Calculated properties

Within MACE-MPA-0 (machine-learned potential), ruthenium titanium vanadium oxide (RuTiV₂O₈) (Cm) is found to have a volume of 12 Å³/atom.
Within optB88-vdW, VWGe2Si2 (P4/mmm) (+2% biaxial strain in the (001) plane) is found to have a volume of 15 Å³/atom.
Pb3SnS4 (P4/mmm) (+1.6% biaxial strain in the (110) plane) was studied in DFT (LDA), where its energy relative to the unstrained cell equals 6.164 meV/atom and its mean in-plane stress, positive in tension equals 2.429 GPa.
Experimentally, Ni (Fm-3m) has a volume of 10.94 Å³/atom (diffraction). Within DFT (r2SCAN), face-centered cubic Ni is found to have a volume of 11 Å³/atom.
ordered Sc₀.₅Ga₀.₂₅Al₀.₂₅N (R3m) (at 6 gigapascals) was studied in DFT (LDA), where its calculated band gap equals 0.6 eV.
Within EAM (force field), CoCu3 (P-6m2) is found to have a shear modulus (Hill average) of 51.13 GPa, a Young's modulus (Hill average) of 136.4 GPa, an elastic constant C11 of 225.2 GPa, an elastic constant C12 of 120.6 GPa, an elastic constant C13 of 74.18 GPa and an elastic constant C33 of 243.2 GPa.
Measurements on BaTiO3 (tetragonal, P4mm) find a smallest direct gap of 3.13 eV (single crystal, 298 K, from k^2 extrapolation, optical absorption edge). BaTiO3 (Amm2) was studied in DFT (LDA), where its calculated smallest direct gap equals 2.820 eV.
Within DFT (r2SCAN), aluminum tantalum selenide (AlTaSe₄) (I4₁md) is found to have a density of 6.230 g/cm³, a mean distance to the nearest neighbour of 2.502 Å, a lattice constant a of 8.645 Å, a lattice constant c of 7.473 Å and a mean distance from the Se site to its 3 nearest neighbours of 2.558 Å.
When BP (F-43m) is measured, the highest zone-centre phonon is 794 cm⁻¹ (zinc blende, 300 K, Raman scattering). zinc blende BP (F-43m) was studied in MACE-MPA-0 (machine-learned potential) (remark: without LO-TO splitting), where its highest zone-center phonon frequency equals 490 cm-1.
ordered W₀.₇₅Mo₀.₂₅Fe₂ (P3m1) was studied in SevenNet-0 (machine-learned potential), where its bulk modulus equals 283 GPa.
In experiments on unstrained ZnS (P63mc), the hole mass is 1.4 m_e (along c, top). wurtzite ZnS (P63mc) (-3% uniaxial strain along [1-100]) was studied in DFT (LDA), where its hole mass (harmonic mean over directions) equals 0.460 m_e, its energy relative to the unstrained cell equals 4.599 meV/atom and its uniaxial stress, positive in tension equals -2.561 GPa.
In the lab, unstrained Li2ZnSnSe4 (Pc) shows a band gap of 2.0 eV (powder, diffuse reflectance). Within DFT-PBEsol, lithium zinc tin selenide (Li₂ZnSnSe₄) (I-4) ((001)-plane biaxial strain: +2%, cell clamped out of plane) is found to have a calculated band gap of 1.4 eV.
Ga2AlP2As (P3m1) (+2% uniaxial strain along [1-100], other dimensions held) was studied in DFT-PBEsol, where its energy relative to the unstrained cell equals 3.739 meV/atom and its uniaxial stress, positive in tension equals 2.911 GPa.
Within DFT-PBE, the Mg-Dy-Ni compound MgDy₂Ni₂ (P4/mbm) is found to have a lattice constant a of 7.313 Å and a lattice constant c of 3.742 Å.
RuWCN (P-6m2) was studied in DFT-PBEsol, where its density of states within about 0.2 eV of the Fermi level equals 0.650 states/eV per atom.
Within PBE+D3(BJ), TaWSe2Te2 (P3m1) (remark: doubtful) is found to have a density of states within about 0.4 eV of the Fermi level of 0.466 states/eV per atom.
Within DFT (LDA), ordered In₀.₂₅Ga₀.₅Al₀.₂₅As (Cm) is found to have a shortest distance from As to its first shell of neighbours of 2.408 Å and a longest distance from As to its first shell of neighbours of 2.602 Å.
Within DFT (LDA), wurtzite HgTe (-0.75% biaxial strain parallel to (11-20)) is found to have an energy relative to the unstrained cell of 0.750 meV/atom and a mean in-plane stress, positive in tension of -0.484 GPa.
Within HSE06@PBE, Li6Hf2Se7 (C2/c) is found to have a calculated smallest direct gap of 2.519 eV.
Within DFT-PBE, Mg3ZnO4 (Imm2) (+1% uniaxial strain along [100]) is found to have a mean electron effective mass of 0.31 m_e.
Within PBE0, Ba3SnNb2O9 (P-3m1) is found to have a calculated smallest direct gap of 2.700 eV.
Within rev-vdW-DF2, ordered W₀.₅Mo₀.₅Se₀.₇₅Te₁.₂₅ (P3m1) (uniaxially strained by -2% along [0001]) is found to have a lattice constant a of 3.450 Å, a lattice constant c of 26.87 Å, a density of 8.601 g/cm³, a mean distance to the nearest neighbour of 2.656 Å, a shortest distance from Mo to its first shell of neighbours of 2.561 Å and a longest distance from Mo to its first shell of neighbours of 2.723 Å.
Ge2 Mo1 Si2 Ti1 (C2) (+1.2% biaxial strain parallel to (100)) was studied in PET-OMat-S (machine-learned potential), where its energy relative to the unstrained cell equals 4.304 meV/atom and its mean in-plane stress, positive in tension equals 3.885 GPa.
Within PET-OMAD-S (machine-learned potential), ordered In₀.₅Ga₀.₅P₀.₅Sb₀.₅ (P3m1) (under +3% shear between [1-100] and [11-20]) is found to have an energy relative to the unstrained cell of 1.090 meV/atom and a shear stress of 0.441 GPa.
Nb3As (Pm-3n) (+1.12% shear strain between [001] and [110]) was studied in DFT-PBEsol (remark: doubtful), where its density of states within about 0.2 eV of the Fermi level equals 0.455 states/eV per atom.
hafnium tantalum titanium oxide (HfTaTi₂O₈) (Pmmm) was studied in DFT-PBEsol, where its volume equals 11 Å³/atom.
Within DFT-PBE, the Li-Sc-Ti-Rh compound Li₂ScTiRh₄ (R-3m) is found to have a calculated band gap of 0.0 eV.
Within DFT-PBEsol, ordered Zr₀.₂₅Ti₀.₇₅Si₀.₇₅Ge₀.₂₅ (Pm) is found to have a shortest distance from Zr to its first shell of neighbours of 2.618 Å and a longest distance from Zr to its first shell of neighbours of 2.901 Å.
Within DFT-PBE, niobium titanium oxide (NbTi₃O₈) (C222) (remark: doubtful) is found to have a density of states within about 0.4 eV of the Fermi level of 0.348 states/eV per atom and a spin polarisation near the Fermi level of 26.71 %.
the La-Fe-Ga compound LaFe₅Ga (Pnma) was studied in DFT-PBE, where its lattice constant a equals 8.071 Å, its lattice constant b equals 5.010 Å and its lattice constant c equals 10.42 Å.
ordered NbAs₀.₅P₀.₅ (Imm2) (-1% biaxial strain parallel to (001)) was studied in RPBE, where its volume equals 17 Å³/atom.
Within MACE-MPA-0 (machine-learned potential), Li2Fe3NbO8 (R-3m) (remark: not the ground state) is found to have a bulk modulus of 110 GPa.